Simulation summary

1. NaAsNBr (space group R3m, #160), in the NaAsNCl lattice: r²SCAN mean distance to the nearest neighbour 2.369 Å, mean distance from the Br site to its 6 nearest neighbours 2.840 Å
2. Li2InFeSe4 (space group F222, #22): GGA-PBE net moment 0.0 μB per atom
3. GaNbS4 (space group P2/m, #10), (100)-plane biaxial strain: -1%: PBE+D3(BJ) longest distance from Ga to its first shell of neighbours 2.631 Å, strain normal to the (100) plane 0.518 %
4. InGaAlSb3 (space group P3m1, #156), (0001)-plane biaxial strain: +1.5%: GGA-PBE calculated band gap 0.0 eV
5. SrPd5 (space group P6/mmm, #191): GGA-PBEsol volume 18 Å³ per atom [experiment: volume = 18.66 Å³/atom (diffraction)]
6. CuGaPCl (space group I212121), -1.5% biaxial strain in the (001) plane: PET-OMAD-S (machine-learned potential) volume 20 Å³ per atom
7. MnZnTe2 (space group P-4m2, #115): PET-OMat-S (machine-learned potential) (remark: not the ground state) energy of formation -0.3 eV per atom
8. BiSe3 (space group R3m, #160): SCAN (remark: doubtful: it includes the strain energy of another functional's geometry) energy of formation 0.2 eV per atom
9. baddeleyite-type TiO2 (space group P21/c, #14): GGA-PBEsol density 4.630 g/cm³, mean distance to the nearest neighbour 1.911 Å, lattice constant a 4.782 Å, lattice constant b 4.863 Å, lattice constant c 5.003 Å, β of the conventional cell 100.0 ° [experiment: density = 4.72 g/cm³ (akaogiite)]
10. ordered Sn0.25Si0.75 (space group P-4m2, #115), (110)-plane biaxial strain: +2%: GW (G0W0@PBE) calculated band gap 0.4 eV
11. NdFeO3 (space group Pm-3m): GGA-PBEsol (remark: not the ground state) lattice constant a 3.767 Å, density 7.705 g/cm³, mean distance to the nearest neighbour 2.040 Å, shortest distance from Nd to its first shell of neighbours 2.664 Å, longest distance from Nd to its first shell of neighbours 2.664 Å [experiment: NdFeO3 (orthorhombic perovskite, Pnma): density = 6.97 g/cm³ (X-ray density)]
12. L12 MnNi3 (space group Pm-3m, #221), (111)-plane biaxial strain: +0.5%: GGA-PBE density of states at the Fermi level 0.920 states/eV per atom, mean Fermi velocity 2.600 10⁵ m/s, spin polarisation near the Fermi level 3.43 %, largest spin moment on one atom 3.036 μB [experiment: unstrained MnNi3 (Pm-3m): ordered moment = 3.18 μB (for Mn, ordered alloy, average Mn moment)]
13. antifluorite Rb2Se, under 4 GPa pressure: CHGNet 0.3.0 (machine-learned potential) volume 38 Å³ per atom [experiment: Rb2Se (Fm-3m) at ambient pressure: volume = 42.97 Å³/atom (diffraction)]
14. ScGe2SbTe5 (space group P3m1, #156), (0001)-plane biaxial strain: -3%: GW (G0W0@PBE) calculated band gap 0.5 eV
15. ScYO3 (space group C2/m): GGA-PBEsol volume 13 Å³ per atom
16. Pb2ZrSnO6 (space group Pmm2, #25): r²SCAN calculated band gap 2.8 eV
17. SnGeO4 (space group Cmmm), +2% biaxial strain in the (001) plane: GGA-PBEsol energy relative to the unstrained cell 8.316 meV/atom, mean in-plane stress, positive in tension 6.194 GPa
18. Ga5InN6 (space group P2/m): r²SCAN mean electron mass 0.22 electron masses
19. SiPH6F, sheet: PW91 hole mass (harmonic mean over directions) 3.339 m_e
20. ordered Hf0.5Zr1.5MoN3 (space group P-3m1, #164), (11-20)-plane biaxial strain: +1%: GGA-PBE density of states within about 0.4 eV of the Fermi level 0.416 states/eV per atom
21. HfCrN2 (space group P-3m1, #164): LDA density of states within about 0.2 eV of the Fermi level 0.423 states/eV per atom, mean Fermi velocity 2.907 10⁵ m/s, spin polarisation near the Fermi level 21.88 %, largest spin moment on one atom 2.160 μB
22. WSiAs (space group P4/nmm, #129): GGA-PBE elastic constant C33 280.1 GPa, elastic constant C44 94.98 GPa, Poisson's ratio (Hill average) 0.291, longitudinal speed of sound in a polycrystal 5.231 km/s, transverse speed of sound in a polycrystal 2.840 km/s, elastic Debye temperature 377.1 K
23. HfSiO4 (space group F-43m, #216): GGA-PBE density 3.206 g/cm³, mean distance to the nearest neighbour 1.684 Å, lattice constant a 8.245 Å, mean distance from the Hf site to its 4 nearest neighbours 1.937 Å [experiment: HfSiO4 (tetragonal, I41/amd): density = 7 g/cm³ (298 K)]
24. scheelite ThGeO4, (001)-plane biaxial strain: +0.75%: HSE03 calculated band gap 5.8 eV
25. ordered Si0.5Ge0.375Sn0.125 (space group Pm, #6): HSE calculated smallest direct gap 0.706 eV
26. Zr6FeTe2 (space group P-62m), -1.5% uniaxial strain along [1-100]: GGA-PBE density of states within about 0.2 eV of the Fermi level 0.870 states/eV per atom
27. γ'-MoC: GGA-PBEsol energy of formation -0.1 eV per atom [experiment: MoC (simple hexagonal, P-6m2): formation enthalpy = -8.4 kJ/mol (298 K)]
28. NaMo2O4 (space group Fd-3m, #227): SCAN (remark: not the ground state) density of states within about 0.4 eV of the Fermi level 0.539 states/eV per atom, spin polarisation near the Fermi level 86.25 %, largest spin moment on one atom 2.159 μB
29. InPO4 (space group P3121, #152), shear strain of +3% between the [1-100] and [11-20] directions: r2SCAN+rVV10 mean electron mass 0.48 electron masses
30. PbSiGe6 (space group Amm2, #38), ε = +1.6% along [010], all other strain components zero: GFN1-xTB (tight binding) (remark: doubtful: the k-mesh, or the interpolation on it, may be too coarse) density of states within about 0.2 eV of the Fermi level 0.061 states/eV per atom
31. K2HfF6 (space group Fm-3m): r²SCAN (remark: doubtful) lattice constant a 8.459 Å
32. ordered Ge0.25Si0.75 (space group Cmcm, #63): r²SCAN transverse speed of sound in a polycrystal 4.591 km/s, elastic Debye temperature 550.0 K